Computed values

## rhombohedral BiSbSeTe2 in R3m, atomically thin sheet, 2L
PBEsol+D3(BJ) results
remark: doubtful
EA: 4.42 eV

## (11-20)-oriented rhombohedral InGaZnO4 surface in R3m, t_film = 5.0 Å
GGA-PBEsol results
EA: 4.68 eV

## trigonal ZrSSe in P-3m1, atomically thin sheet, 4L
rSCAN results
EA: 5.33 eV

## Janus SnSSe in P3m1, sheet, 5 layers
revPBE+D3(BJ) results
remark: doubtful
EA: 4.89 eV

## cuprite (Cu2O), (111) surface, t_film = 12.1 Å
r2SCAN meta-GGA results
EA: 4.13 eV
observed: Cu2O (Pn-3m): electron affinity = 3.1 eV (approximate value)

## (010)-oriented orthorhombic InGaAlSb3 surface in Imm2, t_film = 8.9 Å
GGA-PBEsol results
EA: 4.07 eV

## Na2PtC2 in P-3m1, (11-20) surface, 4.5 Å film
SCAN results
EA: 2.01 eV

## WMoSeTe3 in Pm, sheet, 1 layer
rev-vdW-DF2 results
remark: doubtful
EA: 4.09 eV

## (010)-oriented orthorhombic YSc2N3 surface in Immm, t_film = 6.9 Å
GGA-PBEsol results
EA: 3.28 eV

## SiGe2N4 in P21/m, (010) surface, 7.6 Å film
BLYP results
EA: 4.66 eV

## wurtzite AlP in P63mc, (10-10) surface, 13.4 Å film
AM05 results
EA: 3.77 eV

## (11-20)-oriented w-BN surface in P63mc, t_film = 12.8 Å
DFT-LDA results
EA: 3.11 eV
observed: BN (cubic, F-43m): electron affinity = -0.3 eV

## rhombohedral PbTiBr6 in R3, atomically thin sheet, 2L
GGA-PBEsol results
remark: doubtful
EA: 5.46 eV

## (110)-oriented GaAs surface, t_film = 18.3 Å
PBE+D3(BJ) results
EA: 4.26 eV
observed: electron affinity = 4.07 eV (single crystal, (110) face, photoelectric threshold minus gap)

## ZrO2 in Pca21, (100) surface, 7.9 Å film
PW91 results
EA: 3.71 eV
observed: ZrO2 (phase not stated): electron affinity = 2.07 eV

## (11-20)-oriented trigonal Zn2SeTe surface in P3m1, t_film = 10.3 Å
GGA-PBEsol results
EA: 3.72 eV

## WMoS4 in Pm, sheet, 1 layer
DFT-LDA results
EA: 4.27 eV

## monoclinic YCl3 in C2/m, atomically thin sheet, 2L
GGA-PBE results
EA: 3.46 eV

## AlBN2, thin (010)-oriented layer, ~10 Å thick, indexed on the ordered crystal's axes
r2SCAN meta-GGA results
EA: 2.94 eV

## (11-20)-oriented rhombohedral MgZn4S5 surface in R3m, t_film = 7.8 Å
GGA-PBE results
EA: 3.54 eV

## BaTa2O6 in Pbam, (100) surface, 6.1 Å film
GGA-PBEsol results
EA: 2.87 eV

## (0001)-oriented corundum-type In2O3 surface, t_film = 9.7 Å
PBE+D3(BJ) results
EA: 5.03 eV
observed: In2O3 (Ia-3): electron affinity = 4.45 eV

## alpha-GeS, atomically thin sheet, 2L
TPSS results
EA: 3.39 eV
observed: GeS (Pnma): electron affinity = 4.11 eV (photoemission ionisation energy minus band gap)

## rhombohedral GeSb2Se2Te2 in R3m, atomically thin sheet, thickness 1 layer
HSE06 hybrid DFT results
remark: doubtful
EA: 3.83 eV

## monoclinic WMoS2Se2 in Cm, atomically thin sheet, 2L
TPSS results
remark: doubtful
EA: 3.95 eV

## (010)-oriented monoclinic SnGeTe2 surface in Cm, t_film = 12.9 Å
revPBE results
EA: 3.83 eV

## (110)-oriented zincblende ZnS surface, t_film = 3.8 Å
DFT-LDA results
EA: 3.26 eV
observed: electron affinity = 3.8 eV ((110) face, photoemission ionisation energy minus band gap)

## (0001)-oriented rhombohedral SiGe surface in R-3m, H-terminated 12.9 Å slab
r2SCAN meta-GGA results
EA: 3.54 eV

## GeTe, thin (100)-oriented layer, ≈12 Å thick, Ge → Pb substitution at the outermost Ge sites
rev-vdW-DF2 results
EA: 3.68 eV

## (010)-oriented monoclinic HfTiO4 surface in P21/m, t_film = 7.7 Å
r2SCAN meta-GGA results
EA: 3.44 eV

## (11-20)-oriented trigonal CdZnS2 surface in P3m1, t_film = 3.9 Å
GGA-PBE results
EA: 3.63 eV

## CsRbAu2Se2, thin (010)-oriented layer, ~11 Å thick, indexed on the ordered crystal's axes, outermost Rb replaced by Ag
GGA-PBEsol results
EA: 3.64 eV